V3O4 (I4132)
functional: r²SCAN
ΔHf: -2.50 eV/atom

orthorhombic WSiO3 (#51)
functional: r2SCAN+U
magnetic moment: 0.00 μB per atom

BaMnSc2S5 (Pmc21)
functional: r²SCAN
cell volume per atom: 22.6 Å3/atom

tetragonal V4SrO9 (#85)
functional: r2SCAN+U
calculated Eg (direct): 2.34 eV

Mg3VO4 (Cmm2)
functional: r²SCAN
ΔHf: -2.78 eV/atom

orthorhombic Nb3N (#62)
functional: r²SCAN
shear modulus G: 99 GPa
Young's modulus E: 256 GPa

hexagonal CoMnSi (#189), (10-11) facet
functional: r²SCAN
WF: 4.24 eV

tetragonal VDyO4 (#125)
functional: r²SCAN
cell volume per atom: 11.6 Å3/atom
expt.: VDyO4 (I41/amd): volume = 13.42 Å³/atom (diffraction)